Computed values

GGA-PBE run on Cs2TeF6 (P-3m1, No. 164) finished: mean atomic volume = 21.9 Å^3/atom
HSEsol run on LuYCl3 (C2/m, No. 12) finished: mean atomic volume = 24.7 Å^3/atom
HSE run on SrBi2O6 (P-31m, No. 162) finished: mean atomic volume = 15.9 Å^3/atom; vs lab value: volume 15.77 Å³/atom (diffraction)
r²SCAN+rVV10 run on Zr2NbBr6 (P-1), no spin finished: mean atomic volume = 26.6 Å^3/atom
r²SCAN run on W5Mn2B13 (P-6m2, No. 187) finished: mean atomic volume = 9.3 Å^3/atom
r²SCAN run on LaO2 (C2/m, No. 12) finished: mean atomic volume = 15.7 Å^3/atom
r²SCAN run on CoIrB2 (Pmc21) finished: mean atomic volume = 8.9 Å^3/atom
HSEsol run on RbLaSe2 (R-3m, No. 166) finished: mean atomic volume = 33.1 Å^3/atom; vs lab value: volume 33.60 Å³/atom (153 K, diffraction)
r²SCAN run on K2PdTe (Cmcm, No. 63) finished: mean atomic volume = 31.3 Å^3/atom
r²SCAN+rVV10 run on K3CoCl5 (P4/mmm, No. 123) finished: mean atomic volume = 23.8 Å^3/atom
r²SCAN run on NbNi2Be3 (Pmn21, No. 31) finished: mean atomic volume = 10.3 Å^3/atom
GGA-PBE run on eta-diiron carbide finished: mean atomic volume = 9.4 Å^3/atom
r²SCANh run on PbLaO2Cl (Cmcm, No. 63) finished: mean atomic volume = 20.1 Å^3/atom
r²SCAN run on RhPd2Be2 (I4/mmm, No. 139) finished: mean atomic volume = 11.7 Å^3/atom
r²SCAN run on V3Hg (Pm-3n), no spin finished: mean atomic volume = 14.8 Å^3/atom
r²SCAN+rVV10 run on CsHgAsS4 (I-4, No. 82) finished: mean atomic volume = 29.2 Å^3/atom
r²SCAN+rVV10 run on zinc metaphosphate (Cc, No. 9) finished: mean atomic volume = 12.8 Å^3/atom; vs lab value: volume 13.17 Å³/atom (293 K, diffraction)
r²SCAN run on NaTi2O4 (Cmcm) finished: mean atomic volume = 10.2 Å^3/atom; vs lab value: NaTi2O4 (Pnma): volume 10.51 Å³/atom (diffraction)
r²SCAN+U run on lithium nickel dioxide (C2/m, No. 12) finished: mean atomic volume = 8.2 Å^3/atom
r²SCAN run on NiSi3P4 (P-43m, No. 215) finished: mean atomic volume = 17.3 Å^3/atom; vs lab value: NiSi3P4 (I-42m): volume 17.22 Å³/atom (diffraction)
GGA-PBE run on Rb3MnO4 (I-42m, No. 121) finished: mean atomic volume = 21.7 Å^3/atom
r²SCAN run on NaCrF6 (R-3, No. 148) finished: mean atomic volume = 13.7 Å^3/atom
GGA-PBE run on Hf7B4N5 (R-3m) finished: mean atomic volume = 11.1 Å^3/atom
r²SCAN+U run on scheelite-type gadolinium chromate(V) finished: mean atomic volume = 12.1 Å^3/atom; vs lab value: GdCrO4 (I41/amd): volume 13.66 Å³/atom (diffraction)
r²SCAN+U run on diiron trioxide (P42/ncm, No. 138) finished: mean atomic volume = 16.0 Å^3/atom; vs lab value: Fe2O3 (R-3c): volume 10.06 Å³/atom (diffraction)
GGA-PBE run on BaMnSb2 (I4/mmm) finished: mean atomic volume = 30.5 Å^3/atom; vs lab value: volume 31.22 Å³/atom (diffraction)
GGA-PBE run on Rb4K5Br9 (I4/mmm, No. 139) finished: mean atomic volume = 63.1 Å^3/atom
r²SCAN run on MgAuP (Pnma, No. 62) finished: mean atomic volume = 17.6 Å^3/atom
r²SCAN+D4 run on Sc2SbS3Br3 (P21/m, No. 11) finished: mean atomic volume = 27.2 Å^3/atom
r²SCAN+U run on Ca3ZnCr8O16 (P-4m2, No. 115) finished: mean atomic volume = 11.4 Å^3/atom
HSE run on Sr2CrRuO6 (R-3, No. 148) finished: mean atomic volume = 11.7 Å^3/atom
r²SCAN run on Na4LiSbO5 (C2/m, No. 12) finished: mean atomic volume = 12.1 Å^3/atom